First-principles data

DFT-HSE06 gives Cu2Al2Si5Se10 (space group No. 5) a theoretical E_gap of 2.1 eV.
derived from HSE06, and from the study of a defect (r²SCAN, against HSE06's band edges) predicts that H_i in LiGaZrSn2Ta2O13 (space group No. 4) has a defect formation energy of hydrogen in the +1 charge state at the hydrogen donor transition level of 1.82 eV.
DFT-r2SCAN predicts that ScAl3N4 (space group Cmmm) has a formation enthalpy of -1.5 eV per atom.
DFT-r2SCAN gives a (10-1)-oriented CsRuIr2As3 surface (space group No. 11) a surface energy σ of 0.2 J m⁻².
r²SCAN+rVV10 gives Mn(NO3)2 (space group No. 205) an atomic volume of 12 Å^3/atom. Experimentally, Mn(NO3)2 (Pa-3) has a volume of 11.85 Å³/atom (diffraction).
DFT-r2SCAN gives Gd3NTe3 (space group No. 62) an elastic shear modulus of 23 GPa and a tensile modulus of 60 GPa.
DFT-HSE06 gives AlCrO3 (space group No. 194) an atomic volume of 9 Å^3/atom.
DFT-r2SCAN predicts that Ca2Au2O7 (space group No. 74) has a magnetic moment per atom of 0.0 μB/atom.
DFT-r2SCAN gives V3O7 (space group No. 139) (remark: the magnetic order is undecided) a magnetic moment per atom of 0.1 μB/atom.
r²SCAN+rVV10 predicts that InAl2Sb3 (space group No. 115) has a magnetic moment per atom of 0.0 μB/atom.
DFT-r2SCAN gives a (10-10)-oriented B8 AlAs surface a surface energy σ of 0.8 J m⁻².
DD-r²SCANH with spin-orbit coupling predicts that CuCd2InSe4 (space group No. 121) has a difference between the lowest direct and fundamental band gaps (E_dir − E_g) in DD-r2SCANH of 0.00 eV.
r²SCAN, averaged at 300 K, over all directions gives AlSbSiO6 (space group No. 102) an average effective mass of holes of 1.38 mₑ.
DFT-r2SCAN predicts that a (112)-oriented BeAl2C2 surface (space group No. 115) has a surface energy σ of 1.9 J m⁻².
DFT-HSE06 gives ordered Sn0.1Ge0.9 (space group No. 82) a formation enthalpy of 0.0 eV per atom.
DFT-r2SCAN gives MoCrAl3Si (space group No. 7) a magnetic moment per atom of 0.0 μB/atom.
DFT-r2SCAN predicts that Hf3Ti9Sn6C8 (space group Pm) has a magnetic moment per atom of 0.0 μB/atom.
G0W0 from r²SCAN predicts that TlBa2LaHf4O12 (space group No. 6) has a theoretical difference between the direct and fundamental G0W0 band gaps without excitonic effects of 0.17 eV.
r²SCAN+rVV10 predicts that a (02-21)-oriented Ac3BiS3 surface (space group No. 161) has a surface energy σ of 0.8 J m⁻².
r²SCAN+rVV10 gives rock salt CdTe a magnetic moment per atom of 0.0 μB/atom.
r²SCAN+rVV10 predicts that Rh2TaVO8 (space group No. 44) has an elastic shear modulus of 86 GPa and a tensile modulus of 231 GPa.
DFT-r2SCAN predicts that a (101)-oriented CuNb2O6 surface (space group No. 15) has an ionization potential (IP) of 8.0 eV.
DFT-HSE06 gives GeSe (space group No. 186) a theoretical minimum direct band gap of 2.33 eV. Experimentally, GeSe (Pnma) has a smallest direct gap of 1.15 eV (single crystal, room-temperature absorption).
DFT-r2SCAN predicts that neutral V_Se in LiSr3AlSb2Se2 (space group No. 10) has a total magnetic moment difference (cell with one vacancy minus perfect cell) of 0.00 μB.
r²SCAN+rVV10 gives a (20-23)-oriented Cs2Ba surface (space group No. 194) a surface energy σ of 0.2 J m⁻².
DFT-r2SCAN gives YFe3Ge2 (space group P6/mmm) a largest local moment of 2.51 μB, a magnetic polarization J of 0.00 T, an abs(P(E_F)) of 0.00 % and an energy advantage of parallel spin alignment over the best alternative arrangement of -66.8 meV per magnetic atom.
DFT-r2SCAN predicts that BaZr2TaC2N2 (space group No. 166) has a compression modulus of 201 GPa.
r²SCAN+rVV10 predicts that Pt3Hg2Bi2 (space group No. 166) has a crystallographic density D_x of 15.09 g/cm3, a decomposition energy (negative if stable) of 72 meV per atom, a crystal binding energy relative to isolated atoms of 3.69 eV per atom and a DOS at the Fermi level of 0.39 per eV per atom.
DFT-r2SCAN gives the (001) surface of LiCu2SbO4 (space group C2/c) a surface energy σ of 0.8 J m⁻².
DFT-r2SCAN gives Ba6Ca2Bi3AsSe2 (space group No. 5) a compression modulus of 24 GPa.
DFT-r2SCAN predicts that ZrTiBCAs (space group No. 164) has a formation enthalpy of -0.8 eV per atom.
DFT-HSE06 predicts that Rb3Ca2F7 (space group No. 139) has a theoretical minimum direct band gap of 8.38 eV.